Computed values

PBE predicts that SnZrMg₂O₆ (space group P4/mmm, no. 123) has a ρ_calc of 4.408 g/cc, a nearest-neighbor distance averaged over all atoms of 2.177 angstrom, a cell parameter a of 4.069 angstrom, a c lattice constant of 8.065 angstrom and a mean bond length between the Mg site and its 12 nearest neighbours of 2.869 angstrom.
LDA predicts that Sn₂RbCsCl₆ (space group P4/mmm, no. 123) has a volume per atom of 32.0 A^3/atom.
LDA predicts that ReMoS₄ (space group Cm, no. 8) has a near-Fermi-level density of states (DOS, window half-width ≈ 0.2 eV) of 0.414 states/eV per atom.
HSE06@PBE gives β-bismuth monoiodide a calculated direct gap Eg,dir of 0.986 eV. When it is measured, the band gap is 0.14 eV (ARPES on cleaved).
PBE+U gives AlMnHg₂O₅ (space group Ima2, no. 46) a volume per atom of 12.7 A^3/atom.
PBEsol gives Zn6MoWN8 (space group Pm) (+1.5% biaxial strain in the (010) plane) (remark: doubtful) an electron band mass of 1.57 mₑ.
SevenNet-l3i5 (machine-learned potential) predicts that AgRbI₂ (space group P3̄m1, no. 164) (remark: without LO-TO splitting) has a highest-frequency Γ mode without LO–TO splitting of 85 cm⁻¹.
PBEsol predicts that NbMo₂CN₂ (space group Pm, no. 6) (on the lattice of Ta2NbCN2) has a near-Fermi-level density of states (DOS, window half-width ≈ 0.2 eV) of 0.448 states/eV per atom.